First-principles data

AgCu$_{3}$O$_{2}$ (space group R$\bar{3}$m) by DFT-PBE → volume 15 A^3/atom
Sb$_{2}$SnTe$_{4}$, $\mathrm{Bi_{Sn}}$ in a sheet, +1% in-plane biaxial strain, 1 in 4 substituted by DFT-PBEsol → energy of substitution 0.7 eV
SrTiO3 (space group P4/mmm), N substituting for O (site 2 of 2), under +1% of biaxial strain in the (001) plane, 8.33% N by AM05 → calculated largest E$_{g}$ near the Fermi energy 1.257 eV, calculated E$_{LUMO}$ − E$_{HOMO}$ 0.000 eV [experiment: undoped SrTiO3 (cubic perovskite, Pm-3m): band gap = 3.2 eV]
Au$_{2}$MgS$_{4}$Si (space group Pmn2$_{1}$) by DFT (LDA) → calculated E$_{g}$ (direct) 1.763 eV
rock salt BrNa, (1 1 0)-oriented surface, d$_{slab}$ = 16.7 Å by HSE06@PBE → ionisation energy 6.8 eV
NiSi (space group Pmmn), (0 1 0)-oriented surface, d$_{slab}$ = 16.3 Å by WC → calculated band gap E$_{g}$ 0.0 eV [experiment: bulk NiSi (Pnma): band gap = 0 eV (metallic, no gap)]
trigonal CTi$_{2}$ (space group R$\bar{3}$m) by DFT (LDA) → volume 13 A^3/atom
Au (space group Fm-3m), (111) surface, 9.4 Å film by PBE+D3 → calculated band gap E$_{g}$ 0.0 eV [experiment: bulk Au (Fm-3m): band gap = 0 eV (a metal, no gap)]
MgZn2O3, (010) film, about 15 Å thick ({110} on the underlying cubic axes) by DFT-HSE06 → calculated E$_{g}$ (direct) 3.216 eV
MgO$_{2}$Zn (space group Cm), (0 1 0)-oriented surface, d$_{slab}$ = 8.1 Å by DFT (LDA) → ⟨d$_{NN}$⟩ 1.902 Å, slab thickness between the outermost nuclei 6.473 Å, shortest interatomic distance 1.836 Å
Bi-I, (0001)-oriented surface, d$_{slab}$ = 19.2 Å by DFT (LDA) → ⟨d$_{NN}$⟩ 3.054 Å, slab thickness between the outermost nuclei 17.05 Å, shortest interatomic distance 3.052 Å
Zr2N (space group P42/mnm), neutral O interstitial, 24-atom cell, N-rich by DFT-PBEsol → formation enthalpy -4.7 eV
CdO$_{8}$W$_{2}$Zn (space group P2), $\mathrm{F_{O}}$ (site 2 of 4), dopant: F, 6.25% by DFT-PBE (remark: doubtful: the moment doesn't fit the electron count, so bands are partly filled on this k-mesh) → net μ$_{spin}$ per cell 0.750 μB, largest on-site spin moment 0.384 μB
Ga$_{2}$N$_{3}$Y (space group Cmc2$_{1}$) by r2SCAN+rVV10 (remark: doubtful: it includes the strain energy of another functional's geometry) → heat of formation -1.1 eV per atom
InGaAlSb3 (space group Cm), (010) surface, 6.6 Å film by PBE+D3 (remark: doubtful: the gap is so narrow that the bands may be crossed or inverted) → calculated E$_{g}$ (direct) 0.301 eV
LiNaO$_{4}$Ti$_{2}$ (space group C2/m) by MACE-MPA-0 (machine-learned potential) → shear modulus (VRH average) 66.54 GPa, modulus of elasticity (Hill average) 171.0 GPa
InGaAl5PAs6 (space group Cm) by PET-OMAD-S (machine-learned potential) → shear modulus (VRH average) 34.84 GPa, modulus of elasticity (Hill average) 89.01 GPa, highest Γ-point phonon frequency of the simulation cell 407.5 cm⁻¹, ΔE$_{mix}$ vs. P1 In$_{2}$Al$_{5}$PAs$_{6}$ and P1 Ga$_{2}$Al$_{5}$PAs$_{6}$ 1.047 meV/atom, Poisson's ratio from the Hill-averaged bulk and shear moduli 0.277, theoretical Vickers hardness (H$_{v}$, empirical model) 5.261 GPa
TaTe4 (space group P4/mcc), (100) surface, 13.3 Å film by DFT-PBEsol → calculated band gap E$_{g}$ 0.0 eV [experiment: bulk TaTe4 (P4/mcc): band gap = 0 eV (metallic, no gap)]
η-AuSn$_{4}$ (space group Ccce) by DFT-PBE → lattice parameter along the a axis 6.686 Å, unit-cell edge length b 11.99 Å, length of lattice vector c 6.572 Å, crystal density 8.472 g cm⁻³, ⟨d$_{NN}$⟩ 2.910 Å, shortest interatomic distance 2.910 Å [experiment: a = 6.516 Å (298 K, Bond X-ray diffractometry, on the paper's own axes); AuSn4 (η, PtSn4 type, Aea2): density = 9.2 g/cm³]
CoTi, (110) surface slab, about 8 Å thick, with platinum in place of the outermost titanium by DFT-PBE → calculated band gap E$_{g}$ 0.0 eV
In2Ga2P3As (space group R3m), (11-20) surface, 10.2 Å film by DFT-HSE06 → ionisation energy 5.5 eV
tetragonal C$_{2}$Y, (1 0 0)-oriented surface, d$_{slab}$ = 9.1 Å by DFT (LDA) → WF 3.6 eV
Ge$_{2}$PtZr (space group Pmn2$_{1}$), (1 0 0)-oriented surface, d$_{slab}$ = 4.1 Å by PW91 → DOS near E$_{F}$ (about ±0.2 eV) 0.512 states/eV per atom
Ge$_{3}$N$_{8}$Si$_{3}$ (space group Pm), $\mathrm{Se_{N}}$ (site 2 of 8), dopant: Se, 12.5% by DFT-PBEsol → lattice parameter along the a axis 8.123 Å, unit-cell edge length b 2.996 Å, length of lattice vector c 8.226 Å, average bond length at the dopant site (3 nearest neighbors) 2.552 Å, change in cell volume per atom 7.023 %
Na2Se3 (space group Cmc21) by r2SCAN+rVV10 → volume 24 A^3/atom
Nb$_{2}$O$_{3}$PdS$_{3}$ (space group Cm), $\mathrm{O_{i}}^{×}$, 27-atom simulation cell, with respect to the elemental phases by PBE+D3(BJ) → formation enthalpy -0.7 eV
Heusler ScCu2In (space group Fm-3m), (110) surface, 4.5 Å film by DFT-PBEsol → DOS near E$_{F}$ (about ±0.2 eV) 0.653 states/eV per atom
Ca$_{2}$FN (space group R$\bar{3}$m), (11$\bar{2}$0)-oriented surface, d$_{slab}$ = 5.3 Å by PBE+D3 → EA 2.4 eV
m-Li$_{2}$O$_{3}$Zr, $\mathrm{Zn_{Li}}$ (site 2 of 2), sublattice concentration 1/12 by DFT-PBEsol (remark: doubtful: it includes the strain energy of another functional's geometry) → energy of substitution 3.7 eV
Li3Bi, (0001) film, about 8 Å thick, with Na for the outermost Li by DFT-r2SCAN → calculated band gap E$_{g}$ 0.4 eV
O$_{2}$Zr (space group Pca2$_{1}$), (1 0 0)-oriented surface, d$_{slab}$ = 10.6 Å by PET-OMAD-S (machine-learned potential) (remark: doubtful) → specific surface energy 1.4 J/m2 [experiment: O2Zr (monoclinic, P21/c): mean surface energy = 3.4 J/m² (surface enthalpy, anhydrous surface, averaged over facets, calorimetry on nanoparticles)]
Mo$_{4}$Ta$_{3}$Ti (space group Cmm2) by MACE-MPA-0 (machine-learned potential) → heat of formation -0.1 eV per atom